Simulation summary

Compound & Space group & Theory & Volume [Å³/atom] & measured \\
\hline
Nb5Fe4P4 & I4/m & r2SCAN & 13.7 & - \\
CaLa$_3$O$_4$Se$_3$ & Amm2 & r2SCAN & 20.9 & - \\
Y$_2$InB$_2$ & Cmmm & r2SCAN & 18.4 & - \\
NiCo$_8$S$_8$ pentlandite & - & r2SCAN & 13.9 & - \\
CeCo4B & P6/mmm, no. 191 & r2SCAN & 12.4 & volume 12.53 Å³/atom (diffraction) \\
BaMgAg2Zn & Imm2 & r2SCAN & 24.6 & - \\
SrAgZn$_2$In & Imm2 & r2SCAN & 22.7 & - \\
AuCr2HS4 & P-6m2 & r2SCAN & 17.6 & - \\